Calculated properties

WC predicts that InGa2Sb3N6 (#38) (remark: doubtful: it includes the strain energy of another functional's geometry) has a formation energy of 0.30 eV/atom. r2SCAN gives NbMn2Fe (#123) (remark: doubtful: it relaxed to a cell whose proportions differ from the given one's by over 8%) a formation energy of 0.11 eV/atom. PBEsol predicts that MgPd2Ag (#225) has a formation energy of -0.42 eV/atom. LDA gives KLaSn2O6 (#123) (remark: doubtful: it includes the strain energy of another functional's geometry) a formation energy of -2.48 eV/atom. HSE06 predicts that Ni2SnCuIn2 (P-6m2) has a formation energy of 0.35 eV/atom. r2SCAN predicts that LaY4ScO9 (#8) (remark: doubtful: it includes the strain energy of another functional's geometry) has a formation energy of -3.81 eV/atom. HSE06 gives Pb3GeSn2 (#156) (remark: doubtful: it includes the strain energy of another functional's geometry) a formation energy of 0.22 eV/atom. LAK predicts that Ca2CdO2I2 (#12) has a formation energy of -2.17 eV/atom. SevenNet-l3i5 (machine-learned potential) gives Ag4AlGa3Te8 (#5) a formation energy of -0.31 eV/atom. r2SCAN predicts that Nb2AuAl (#139) has a formation energy of -0.37 eV/atom. SevenNet-l3i5 (machine-learned potential) gives Rb2HgSnSe4 (#121) a formation energy of -0.74 eV/atom. PBEsol predicts that TaRh2Co (Ama2) has a formation energy of -0.45 eV/atom. PBEsol predicts that TiCo6Ge6 (#191) has a formation energy of -0.37 eV/atom. TPSS predicts that SrBi2S4 (#63) (remark: doubtful: it includes the strain energy of another functional's geometry) has a formation energy of -0.93 eV/atom. TM gives Pt2TaS6 (#12) (remark: doubtful: it includes the strain energy of another functional's geometry) a formation energy of -0.55 eV/atom. rev-vdW-DF2 predicts that Ga4TeS3 (C2/m) (P1 order with 44% unlike pairs) has a formation energy of -0.61 eV/atom. SevenNet-0+D3(BJ) (machine-learned potential) gives Ba2CaTe3 (#164) a formation energy of -1.77 eV/atom. PBEsol predicts that TaSiC2 (P-4m2) has a formation energy of 0.21 eV/atom. HSE06 predicts that KHBr2 (#166) has a formation energy of -1.12 eV/atom. SevenNet-l3i5 (machine-learned potential) predicts that K2NaGeOF5 (#107) has a formation energy of -2.58 eV/atom. r2SCAN gives Mn2Fe3Pt2Ni (#25) (remark: not the ground state) a formation energy of -0.27 eV/atom. optB88-vdW predicts that Mo3SiC (#63) (remark: doubtful: it includes the strain energy of another functional's geometry) has a formation energy of -0.17 eV/atom. In the lab, CuInTe2 (I-42d) shows a formation enthalpy of -107.1 kJ/mol. LDA gives CuInTe2 (#31) (remark: doubtful: it includes the strain energy of another functional's geometry) a formation energy of -0.19 eV/atom. TPSS predicts that Ca2LaAg2In7 (#166) (remark: doubtful: it includes the strain energy of another functional's geometry) has a formation energy of -0.33 eV/atom. rVV10 gives C18H8N4Se2 (#12) a formation energy of 0.08 eV/atom. In the lab, AlFe0.5Ni0.5 (alloy, Pm-3m) shows a formation enthalpy of -89 kJ/mol (high-temperature direct synthesis calorimetry). r2SCAN predicts that FeNiAl2 (#123) has a formation energy of -0.46 eV/atom. rVV10 predicts that Nb2Se5 (#59) has a formation energy of -0.41 eV/atom. optB88-vdW gives Ta4IrZn3 (#47) (remark: doubtful: it includes the strain energy of another functional's geometry) a formation energy of -0.18 eV/atom. r2SCAN+rVV10 gives ZrTaSnSe6 (#8) a formation energy of -0.95 eV/atom. PBEsol gives Cr2ZnGa (#139) (remark: doubtful) a formation energy of 0.13 eV/atom. PBEsol gives HfWSiGe (#11) a formation energy of -0.29 eV/atom. MACE-MPA-0 (machine-learned potential) predicts that VSn2 (P6422) has a formation energy of 0.20 eV/atom.